Computed values

When B1 Hf4 N3 [Pm-3m] is calculated with LAK, the formation energy per atom is -1.6 eV/atom.
We ran WC on Heusler YAu2In [Fm-3m] and found that its V/N is 20 Å3/atom. In the lab, it shows a volume of 20.58 Å³/atom (diffraction).
When CsCu2F3 [Immm] is calculated with PET-MAD-S 1.6 (machine-learned potential) (remark: doubtful: it relaxed to a cell whose proportions differ from the given one's by over 8%), the formation energy per atom is -1.6 eV/atom.
We ran r²SCAN on Ag1 Ca1 Se4 Sr1 Y1 [P2/m] (under biaxial strain of +1.6% in the (001) plane, other dimensions fixed) and found that its calculated minimum vertical band gap is 1.792 eV.
We ran HSE06 on ordered AlSi0.25Ge0.75P [Cm] (ε_biax = +1% in the (001) plane) and found that its calculated minimum vertical band gap is 1.266 eV.
When Cd3ZnTe4 [R3m] is calculated with PET-MAD-S 1.6+D3(BJ) (machine-learned potential) (remark: without LO-TO splitting), the highest optical phonon frequency at Γ is 188 cm^-1.
We ran CHGNet 0.3.0 (machine-learned potential) on C40 VSi2 [P6222] (+2.4% uniaxial strain along [11-20], other dimensions held) (remark: without LO-TO splitting) and found that its highest optical phonon frequency at Γ is 326 cm^-1.
When S3 Se3 Sn2 Ti1 [R3] is calculated with rVV10, the V/N is 24 Å3/atom.